* InSc5GaN7 [No. 8]: PBEsol hole eff. mass (directional harmonic avg.) 0.626 m_0
* Pt5Pd2NiSi8 [Pm]: PBE cell length a 5.994 angstrom, b-axis length 3.570 angstrom, cell parameter along the c axis 11.16 angstrom, density 10.23 g/cm^3, average nearest-neighbour interatomic distance 2.418 angstrom, lattice parameter β (conventional cell) 90.02 degrees
* Mg2SSe [P4/mmm]: MACE-MPA-0 (machine-learned potential) atomic volume 19.3 A^3/atom
* ordered GaSe0.5S0.5 [No. 187]: PET-OMat-S+D3(BJ) (machine-learned potential) bulk modulus K 33 GPa
* CoIr2 [No. 164], +3% (0001) biaxial strain: PBEsol strain perpendicular to the (0001) plane -1.487 %
* α-cesium fluorosulfinate, -2% (001) biaxial strain: PBEsol hole eff. mass (directional harmonic avg.) 8.222 m_0, E_strain 1.548 meV atom⁻¹, average in-plane stress (σ_xx + σ_yy)/2 (tensile > 0) -0.489 GPa
* PVO3 [No. 99], under 5 GPa pressure: SCAN theoretical E_gap 0.00 eV
* indium monobromide [No. 63], uniaxial strain ∥ [100]: +2%: r²SCAN+rVV10 E_strain 0.475 meV atom⁻¹, longitudinal stress in uniaxial tension (+) or compression (−) 0.261 GPa
* sodium niobium oxide [No. 160]: GW (G0W0 from PBE) theoretical minimum direct band gap 4.745 eV; vs lab value: NaNbO3 (Pbcm): smallest direct gap 4.45 eV (295 K, spectroscopic ellipsometry)
* ScAlN2 [Pna21], -1.5% biaxial strain in the (100) plane: LDA electron effective mass m* 1.02 m_0
* Eu2IrIn8 [P4/mmm]: PBE+U cell length a 4.752 angstrom, cell parameter along the c axis 12.53 angstrom
* PbSiP2 [No. 156], -0.5% (0001) biaxial strain: LDA electronic DOS in a window of about ±0.2 eV centered on the Fermi energy 0.091 states/eV per atom
* CoPt3Ni2Cu6 [No. 25], -1.2% (100) biaxial strain: PBEsol magnetic moment per atom 0.15 μB/atom
* NbMoS3Se [No. 156], uniaxial strain ∥ [1-100]: -1%: PBE electronic DOS in a window of about ±0.2 eV centered on the Fermi energy 0.443 states/eV per atom
* BiYO2Te [I4mm], +2.4% uniaxial strain along [100], other dimensions held: PBE+D3(BJ) (remark: doubtful) direction-averaged optical dielectric constant 11.60
* CdZnSSe [No. 25], [001] axis strained by +1.6%, remaining dimensions unchanged: PBE E_strain 1.181 meV atom⁻¹, longitudinal stress in uniaxial tension (+) or compression (−) 1.180 GPa
* Si4Ge2As3P3, free-standing 2D crystal: HSE06@PBE theoretical minimum direct band gap 2.461 eV
* In5AlP6 [No. 156]: PET-OMat-S (machine-learned potential) lowest optical-branch frequency at the BZ center (negative for an imaginary mode) 35.26 cm⁻¹
* AuGa3 [No. 225]: PBE atomic volume 18.6 A^3/atom
* zinc-blende ZnS [No. 216], uniaxial strain ∥ [111]: -1%: PBEsol lowest optical-branch frequency at the BZ center (negative for an imaginary mode) 282.2 cm⁻¹
* SC16 aluminium arsenide: GFN1-xTB (tight binding) shear modulus (VRH average) 35.53 GPa, Young's modulus (Voigt–Reuss–Hill average) 90.57 GPa, single-crystal elastic constant C11 115.4 GPa, single-crystal elastic constant C12 42.71 GPa, single-crystal elastic constant C44 35.00 GPa, Poisson's ratio (Hill) 0.275; vs lab value: AlAs (F-43m): shear modulus 42.4 GPa, Young's modulus 116 GPa; AlAs (zincblende, F-43m): Poisson's ratio 0.3
* ordered Cd0.5Zn0.5Cl2, free-standing 2D crystal, both in-plane lattice constants changed by +2.4%: LDA E_strain 7.115 meV atom⁻¹, average in-plane stress (tensile positive) 1.187 N/m
* trigonal elemental selenium, +0.5% (0001) biaxial strain: PBE+D3(BJ) theoretical E_gap 0.50 eV; vs lab value: unstrained Se (P3121): band gap 1.74 eV
* Lu2Bi2AsCl [P3m1], at 1 GPa: r²SCAN+D3(BJ) relative volume change -2.841 %